DFT results

At the PBEsol level, orthorhombic Ca₃MgAg₅La₃ (space group Imm2, #44) shows an atomic volume of 25.9 Å3/atom.
According to MACE-MPA-0 (machine-learned potential), RbNaAg2Te2 (space group P-3m1) has a B_0 of 24 GPa.
At the PET-OMAD-S (machine-learned potential) level, rhombohedral Ba₂SeTe (space group R-3m, #166) shows a κ_l,avg (300 K) of 4.037 W/(m K), a lattice thermal conductivity κ_⊥ (normal to c) at 300 K of 3.758 W/(m K), a lattice thermal conductivity in the c direction at 300 K of 4.595 W/(m K) and a mean κ_lat of the monoisotopic crystal at T = 300 K of 4.092 W/(m K).
At the LDA level, rhombohedral Y₆BiO₁₂ (space group R-3, #148) shows a DOS within ~0.4 eV of E_F of 0.550 states/eV per atom.
At the HISS level, hexagonal SrAg₅ (space group P6/mmm, #191) (remark: without LO-TO splitting) shows a highest Γ-point phonon frequency of 172 cm^-1.
According to SevenNet-l3i5 (machine-learned potential), Ti4PdHg (space group P4/mmm) has a ΔH_f of -0.32 eV atom⁻¹.
At the LDA level, monoclinic BiInSb₂Se₆ (space group Cm, #8) (remark: doubtful: the gap is so narrow that the bands may be inverted) shows a hole eff. mass (directional harmonic avg.) of 0.146 m₀.
At the MACE-MPA-0 (machine-learned potential) level, Lu2Si2O7 (space group Fd-3m) shows a lowest q = 0 optical phonon frequency ν_opt (minus sign if imaginary) of 33.08 cm^-1.
At the HSE06+D3(BJ) level, Ti4SnGeAs2Te4 (space group I-42m) shows a ΔH_f of -0.72 eV atom⁻¹.
According to MS-B86bl, tetragonal In₂Te₃ (space group I4₁md, #109) has an atomic volume of 44.3 Å3/atom. When In2Te3 (F-43m) is measured, the volume is 35.18 Å³/atom (diffraction).
According to PBEsol, tetragonal ZnInGaS₄ (space group I-4, #82) has a ΔH_f of -0.71 eV atom⁻¹.
At the PBEsol level, A15 Cr₃Si (-1.2% equibiaxial strain in (001)) shows a DOS within ~0.2 eV of E_F of 0.649 states/eV per atom, an energy relative to the unstrained structure of 6.007 meV/atom and an avg. in-plane stress (+ = tension) of -7.424 GPa.
According to HSE06, PtPdGe4 (space group P4/mmm) has an atomic volume of 18.1 Å3/atom.
According to PBEsol, monoclinic WAlO₄ (space group C2/m, #12) (-1% equibiaxial strain in (001)) has a calculated smallest direct gap of 1.095 eV.
At the SevenNet-l3i5+D3(BJ) (machine-learned potential) level, trigonal BiOF (space group P3m1, #156) shows a ΔH_f of -1.65 eV atom⁻¹.
According to PET-OMat-S (machine-learned potential), In2SeI4 (space group I4/mmm) has an atomic volume of 42.9 Å3/atom.
According to PBEsol, Na3TeF (space group Pm-3m) has an ε(0) of 10.5.
At the r²SCAN level, BaCa2PSb (space group P4mm) shows an atomic volume of 38.4 Å3/atom.
According to optB88-vdW, tetragonal BaMnP (space group P4/nmm, #129) has a DOS within ~0.2 eV of E_F of 0.696 states/eV per atom, a degree of spin polarisation around E_F of -34.03 % and a highest spin magnetic moment among all atomic sites of 1.679 μB.
According to HSE06, monoclinic Ag₂SiSe₃ (space group P2₁/c, #14) (uniaxial strain ε = -1.2% along [010]) has a calculated smallest direct gap of 1.863 eV, an energy relative to the unstrained structure of 0.376 meV/atom and a uniaxial stress σ (positive in tension) of -0.432 GPa.
According to r²SCAN, trigonal YAlN₂ (space group P3m1, #156) has a unit-cell parameter a of 3.464 Å, a lattice parameter c of 5.482 Å, a density of 4.194 g cm⁻³, a mean nearest-neighbour distance of 1.978 Å, a shortest Y–neighbor distance in the first coordination shell of 2.150 Å and a maximum first-shell Y–neighbour separation r_max of 2.345 Å.
According to PBEsol, CuAu-ordered CuInS2 (space group P-4m2) (+3% biaxial strain in the (110) plane, other dimensions held) has a lowest q = 0 optical phonon frequency ν_opt (minus sign if imaginary) of 69.98 cm^-1.
According to LDA, Ca3SnTe4 (space group I-42m) has an atomic volume of 41.9 Å3/atom.
At the SevenNet-l3i5+D3(BJ) (machine-learned potential) level, tetragonal In₅PAs₄ (space group I-4m2, #119) shows a B_0 of 56 GPa.